First-principles data

Task: estimate the DFT (r2SCAN) result for Sc3InO6 [Ibca, orthorhombic].
Answer: incompressibility 178 GPa

Q: What does DFT (r2SCAN) give for SnWO4 (stannous tungstate) [P21/c, monoclinic]?
A: The incompressibility is 47 GPa.
Experiment gives SnWO4 (Pnna) a bulk modulus of 73.6 GPa (synchrotron powder XRD in a diamond-anvil cell).

Task: estimate the DFT-PBEsol result for Y2Cu3Zn8Al6 [R-3m].
Answer: incompressibility 103 GPa

Task: estimate the r2SCAN+rVV10 result for CsGaSnTe4 [P4/nbm, tetragonal].
Answer: incompressibility 12 GPa

Task: estimate the r2SCAN+rVV10 result for Y4BiTe4 [P-3m1, trigonal].
Answer: incompressibility 35 GPa

Task: estimate the DFT (r2SCAN) result for Zr3Zn4Al5 [Pmmm, orthorhombic].
Answer: incompressibility 111 GPa

Q: What does DFT (r2SCAN) give for Mn5Fe4Sb2Se5 [I4/mmm, tetragonal]?
A: The incompressibility is 73 GPa.

Q: What does DFT (r2SCAN) give for Ti15MoN17Br15 [P4mm, tetragonal]?
A: The incompressibility is 28 GPa.

Task: estimate the DFT (r2SCAN) result for LiGaTi2O6 [R3, rhombohedral].
Answer: incompressibility 164 GPa

Task: estimate the DFT (r2SCAN) result for Cu12MgAl3S16 [I-43m, cubic].
Answer: incompressibility 86 GPa

Q: What does DFT (r2SCAN) give for Fe3AlTe2 [P63/mmc, hexagonal]?
A: The incompressibility is 28 GPa.

Task: estimate the DFT-PBEsol result for ScMg9N2 [R3m, rhombohedral].
Answer: incompressibility 54 GPa

Q: What does DFT (r2SCAN) give for Zr12O23 [P1, triclinic]?
A: The incompressibility is 155 GPa.

Task: estimate the DFT (r2SCAN) result for AgAlTe3 [Pnma].
Answer: incompressibility 30 GPa

Q: What does DFT (r2SCAN) give for PtSnS [R3, rhombohedral]?
A: The incompressibility is 120 GPa.

Task: estimate the r2SCAN+rVV10 result for ordered K0.5Na0.5Cu3S2 [Cm, monoclinic].
Answer: incompressibility 54 GPa